DFT results

LAK predicts that perovskite KCuF3 (I4/mcm) has a volume of 13.4 Å³ per atom. Experimentally, it has a volume of 13.48 Å³/atom (diffraction).

r2SCAN+D4 predicts that ErVO4 (I4_1/amd, no. 141) has a volume of 12.9 Å³ per atom. Experimentally, it has a volume of 13.17 Å³/atom (diffraction).

rVV10 gives Re3B (Cmcm, no. 63) a volume of 12.8 Å³ per atom. As measured, Re3B (Cmcm) has a volume of 12.21 Å³/atom (diffraction).

DFT-r2SCAN predicts that BaFeSi4O10 (P4/ncc) has a volume of 14.4 Å³ per atom. Measurements on it find a volume of 14.19 Å³/atom (diffraction).